{"formula": "InGa2P3", "sg": "I-4m2", "case": "neutral Ga vacancy, 30-atom cell, from the pure elements", "xc": "DFT (r2SCAN)", "ΔE_f [eV]": 4.9}
{"formula": "Pd", "sg": "Fm-3m", "case": "(111) surface, 6.7 Å film", "experiment": "work function = 5.55 eV ((111) face)", "xc": "DFT (PBEsol)", "work function φ [eV]": 5.4}
{"formula": "monoclinic silver carbonate", "case": "(001) face, 4.9 Å slab", "xc": "PET-OMat-S+D3(BJ) (machine-learned potential)", "surface energy σ [J m⁻²]": 0.6}
{"formula": "C1 N1 Nb1 Ta1", "sg": "P3m1", "case": "neutral C_N, calculated in a cell of 36 atoms", "xc": "DFT (PBEsol)", "density of states N(E) averaged over approximately E_F ± 0.4 eV [states/eV per atom]": 0.433}
{"formula": "Cd1 Mg1 O4 Zn2", "sg": "Amm2", "xc": "DFT-LDA", "mean atomic volume [Å^3/atom]": 13}
{"formula": "Ge2 S5 Se3 Sn2", "case": "atomically thin sheet", "xc": "rSCAN", "calculated bandgap [eV]": 0.6}
{"formula": "S1 Se5", "sg": "P1", "xc": "rev-vdW-DF2", "b [angstrom]": 6.477, "lattice parameter c [angstrom]": 6.536}
{"formula": "D019 YAl3", "sg": "P63/mmc", "case": "(0001) surface, 9.1 Å film", "xc": "DFT (r2SCAN)", "remark": "doubtful: it includes the strain energy of another functional's geometry", "surface energy σ [J m⁻²]": 1.4}